DFT results

formula	symmetry	case	theory	remark	result	measured
Bi2S3	P21/c	-	HSE06+D3(BJ)	-	theoretical band gap 1.22 eV	Bi2S3 (orthorhombic, Pnma): band gap = 1.3 eV
orthorhombic Ba2Ag3P	No. 25	-	GGA-PBEsol	-	volume 26.9 Å³ per atom	-
RbAgTe	P63/mmc	-	PET-OMat-S+D3(BJ) (machine-learned potential)	-	energy of formation -0.60 eV per atom	-
rhombohedral BaTiO3	No. 148	-	r²SCAN	-	volume 14.4 Å³ per atom	BaTiO3 (R3m): volume = 12.83 Å³/atom (diffraction)
tetragonal RuIn3	No. 136	+2.4% axial strain along [110] at fixed cross-section	MACE-MPA-0 (machine-learned potential)	without LO-TO splitting	top optical phonon 218 cm⁻¹	-
CdSnSSe	R-3m	-	r²SCAN	without LO-TO splitting	top optical phonon 237 cm⁻¹	-
chalcopyrite AgInS2	I-42d	+2% uniaxial strain along [100], other dimensions held	HSE	without LO-TO splitting	top optical phonon 325 cm⁻¹	-
monoclinic In4AlAs2NSb2	No. 8	-	r²SCAN	-	mean distance from As to its 4 nearest neighbours 2.618 Å; mean distance from N to its 4 nearest neighbours 2.212 Å	-
YCoIn2	Cmcm	-	MACE-MPA-0 (machine-learned potential)	without LO-TO splitting	top optical phonon 178 cm⁻¹	-
cubic KBaAs	No. 216	-	GGA-PBEsol	doubtful	mean electronic relative permittivity 6.320; long-wavelength refractive index (mean over directions) 2.514	-
CaNiSiGe2	I4mm	on the lattice of CaPtSiGe2	r²SCAN	-	mean distance to the nearest neighbour 2.530 Å; mean distance from the Ni site to its 5 nearest neighbours 2.407 Å	-
Hf2ZrTi3N6	C2/m	at 9 GPa	r²SCAN+rVV10	-	volume 10.3 Å³ per atom	-
cubic KAg3SnSe4	No. 215	-	GGA-PBEsol	-	energy of formation -0.26 eV per atom	-
tetragonal MoNi4	No. 87	+3% biaxial strain parallel to (001), zero out-of-plane strain	HISS	-	theoretical band gap 0.00 eV	unstrained MoNi4 (I4/m): band gap = 0 eV (metallic, no gap)
orthorhombic Ba4TeSeH4	No. 65	-	SCAN+rVV10	doubtful	hole mass (harmonic mean over directions) 4.214 m_e	-
orthorhombic Ru3Al2Si	No. 65	-	HSE	-	theoretical band gap 0.00 eV	-
monoclinic ScTaO4	No. 15	-	r²SCAN+D3(BJ)-ATM	doubtful: it includes the strain energy of another functional's geometry	energy of formation -3.46 eV per atom	-
tetragonal SrCa3S4	No. 123	-	r²SCAN	doubtful	mean electron mass 0.42 electron masses	-
Li5NBr2	Immm	+3.38% shear strain between [010] and [100]	PET-OMat-S (machine-learned potential)	without LO-TO splitting	top optical phonon 642 cm⁻¹	-
monoclinic Cs2RbGaF6	No. 12	-	GGA-PBEsol	-	mean distance from Rb to its 6 nearest neighbours 2.653 Å; mean distance from Cs to its 6 nearest neighbours 3.223 Å	-
La5Te	P4/mmm	-	GGA-PBEsol	-	volume 33.4 Å³ per atom	-
orthorhombic ScCoZn	No. 74	-	HSE	-	bulk modulus 119 GPa	-
Pd	Fm-3m	-	r²SCAN	-	density of states within about 0.2 eV of the Fermi level 2.169 states/eV per atom; mean Fermi velocity 2.900 10⁵ m/s; Drude plasma energy (mean over directions) 7.279 eV; resistivity times mean free path, ρλ (mean over directions) 4.497 10⁻¹⁶ Ω m²	plasma energy = 6.5 eV (crystalline, Drude fit)
Hf2Mo2C3N	Pmmm	-	PET-OMAD-S (machine-learned potential)	without LO-TO splitting	top optical phonon 716 cm⁻¹	-